First-principles data

Calculations on Na3ScB2O6 (space group P2_1/c) with r²SCAN yield an energy of formation of -2.68 eV per atom. With VASP (PBE, rigid bands), we obtain for H|Ge4|Cl with 21×10¹² holes per cm² a Stark shift of the gap of -74 meV, a gate voltage of -1.30 V and a capacitance-equivalent thickness of 1.75 nm. With r2SCAN+rVV10, we obtain for CsICl2 (space group R-3m) an energy of formation of -1.39 eV per atom. Experimentally, CsICl2 (R-3m) has a formation enthalpy of -511 kJ/mol (powder, reaction calorimetry with aqueous silver nitrate). With r²SCAN, we obtain for the (110) surface plane of RhAcSi3 (space group I4mm) a surface energy of 1.22 J/m². With VASP (PBEsol with hybrid band edges), we obtain for ZnTe grown at 800 °C (anion share 0) with As at a doping level of 10^17 cm⁻³ a log10 of the holes per cm³ of 16.96, a log10 of the compensating charge per cm³ of 14.67, a log10 of the solubility per cm³ of 19.23 and a supersaturation of -0.932 eV. With GGA-PBE, we obtain for a surface of HO–Si(O)(O)–O–Si–CH3 dimers a strain and crowding energy of 0.39 eV per dimer and an ionisation energy of 4.31 eV. Calculations on HfO2: polar orthorhombic HfO2 with 1 Al, 1 La and 1 O added, and 2 Hf removed, in charge state −2, structure 43d53b with our DFT code (PBEsol) yield an energy from the start of -1.16 eV. Calculations on ZrTe (space group P4/nmm) with GGA-PBE yield a net moment of 0.00 μB per atom. With a learned potential, on a structure that the potential relaxed and DFT didn't, we obtain for Sn3CuNb5 (space group P6_3/mcm) a volume by a learned potential, on a structure that it relaxed and DFT didn't of 18.01 Å³ per atom, a formation energy by a learned potential, on a structure that it relaxed and DFT didn't of -0.233 eV per atom and an energy above rivals by a learned potential, on a structure that it relaxed and DFT didn't of 1 meV per atom. With GGA-PBE, we obtain for Pt7Au2Cd3 (space group P2/m) a density of 17.21 g/cm³, an energy above competing phases of 33 meV/atom, a cohesive energy of 4.07 eV/atom and a states at Fermi level of 0.58 per eV per atom. With VASP (PBEsol with hybrid band edges), we obtain for GaSb grown at 400 °C (anion share 0.67) with Si at a doping level of 10^18.5 cm⁻³ a log10 of the holes per cm³ of 18.50, a log10 of the compensating charge per cm³ of 15.82, a log10 of the solubility per cm³ of 18.82 and a supersaturation of -0.0880 eV. Calculations on wurtzite AlAs (space group P6_3mc) with HSE yield a computed band gap of 2.40 eV. Measurements on AlAs (F-43m) find a band gap of 2.16 eV. Calculations on SnSe, doped with 10^19.6 cm⁻³ Na, grown at 700 °C with anion share 1 with VASP (PBEsol) yield a log10 of the holes per cm³ of 20.50, an acceptor level of 0.00147 eV, a log10 of the compensating charge per cm³ of 15.72 and a supersaturation of -0.412 eV. With r2SCAN+rVV10, we obtain for the (100) surface plane of ScOI (space group C2/m) a semilocal electron affinity of 3.73 eV and a semilocal ionisation energy of 6.04 eV. With r²SCAN, we obtain for corundum-type Rh2O3 an energy of formation of -0.89 eV per atom. When Rh2O3 (phase not stated) is measured, the formation enthalpy is -383 kJ/mol (298 K). With r²SCAN, we obtain for PtLuP (space group P-6m2) an energy of formation of -1.42 eV per atom. Calculations on GaP with 5×10¹⁶ cm⁻³ Mg at +0.52% strain with VASP (r2SCAN) yield a binding energy of 45.3 meV, a rms radius of 2.47 nm and a freeze-out temperature of 146 K. Calculations on LiTiO(PO4) (space group Pnma) with r²SCAN yield a net moment of 0.00 μB per atom. With HSE (33% exact exchange) with charged-cell correction, we obtain for GaAs grown at 950 °C (anion share 0.41) with Be at a doping level of 10^19.21 cm⁻³ an acceptor level of 0.0205 eV. With r²SCAN, we obtain for NbMoO10P2 (space group P4) a share of the equilibrium shape on its main form of face of 69 %, an elongation of the equilibrium shape of 1 and a formation energy of a 5 nm particle of -2.374 eV per atom. With r²SCAN, we obtain for Os3WB4 (space group P-6m2) a volume of 10.5 Å³ per atom. With r²SCAN, we obtain for AlGaCo2 (space group Fm-3m) a net moment of 0.00 μB per atom. With VASP (LAK), we obtain for GaInAsSb grown cation-first on GaIn3As4 that is strained by +0% (remark: positive if it keeps its carrier in the second material) a valence band offset of -0.443 eV and a conduction band offset of 0.0617 eV. With VASP (PBEsol with hybrid band edges), we obtain for BAs grown at 900 °C (anion share 1) with Be at a doping level of 10^18.95 cm⁻³ (remark: an upper limit) a log10 of the compensating charge per cm³ of 12. Calculations on Zr in Cu at 325 °C with VASP (PBE) yield a solute-vacancy binding energy of 0.336 eV, an exchange barrier of 0.153 eV, a solute's relaxation volume of 12.9 Å³ and a log10 of the solute's D in cm²/s of -14.34. Calculations on Hg2Ta4C3 (space group P-3m1) with r²SCAN yield an energy of formation of -0.46 eV per atom. Calculations on langbeinite-type Be3Mg2K2F12 with a hybrid's calculation of manganese's light (HSE06 ΔSCF on r2SCAN+U's structure, scaled to measurement) yield an energy of Mn²⁺'s emission of 2.20 eV. With VASP (PBE+U), we obtain for the Ba–O complex in 20-nm-thick Ga17In19N36 a level above the valence edge of 0.6001 eV and a barrier to electron capture of 0.180 eV. Calculations on Cd4P2Cl3 (space group Pa-3) with r2SCAN+rVV10 yield a net moment of 0.00 μB per atom. Calculations on AlYGeO5 (space group Pbam) with HSE yield a computed band gap of 5.95 eV. With GGA-PBE, we obtain for Au2Ca3 (space group R-3) a volume of 28.3 Å³ per atom. Calculations on W7Mo2Ge (space group P4/nmm) with r²SCAN yield an energy of formation of -0.01 eV per atom.